* Pb₂Sn₂TeS₃ in #123: LDA (VWN) (remark: doubtful: it includes the strain energy of another functional's geometry) E_mix (ref. PbSnS₂ and PbSnTe₂, both P4/mmm) 83.05 meV/atom
* In₄Sn₄BiSb₃ in #215: PET-OMat-S (machine-learned potential) E_f 0.1 eV/atom
* VSn₂S₅Se in #8, 2D slab, 1L: MGGAC largest local magnetic moment (spin contribution) 1.248 Bohr magnetons
* FeCoPt₄Ni₂ in #139, (100) facet, film 7.6 angstroms in thickness: HSE12s (remark: doubtful: it includes the strain energy of another functional's geometry) surface energy 1.7 J/m2
* Ti₅ZnGa₂ in #139, (100) facet, film 6.0 angstroms in thickness: HSE06 hybrid DFT (remark: doubtful: it includes the strain energy of another functional's geometry) surface energy 1.8 J/m2
* Nb₄CoIr₃ in #6: MACE-MPA-0 (machine-learned potential) G_Hill 64.74 GPa, E_Hill 177.3 GPa, ω_max(Γ) of the simulation cell 204.3 cm⁻¹, VRH Poisson's ratio 0.370, speed of sound (longitudinal, polycrystalline) 4.871 km/s, speed of sound (shear waves, polycrystal) 2.215 km/s
* UFe₂Si₂ in #139: DFT-LDA N(E) within ~0.2 eV of EF 0.929 states/eV per atom, largest local magnetic moment (spin contribution) 0.000 Bohr magnetons
* triclinic cupric tungstate: r2SCAN+rVV10 (remark: not the ground state) largest local magnetic moment (spin contribution) 0.707 Bohr magnetons; vs experimental value: ordered moment = 0.67 μB (for Cu)
* In₂SbSe in #123: HSE06 hybrid DFT N(E) within ~0.2 eV of EF 0.270 states/eV per atom, mean Fermi speed 10.77 10⁵ m/s
* In2AlPAs2 in I-4m2, neutral As-on-P antisite, 30-atom cell, from the pure elements: BEEF-vdW (remark: doubtful: it includes the strain energy of another functional's geometry) E_f 0.1 eV
* MgCd₂HgSeTe₃ in #1: r2SCAN meta-GGA average electron effective mass 0.09 m₀
* La4SSe5 in Immm, (100) surface, 4.3 Å film: r2SCAN meta-GGA theoretical band gap Eg 2.8 eV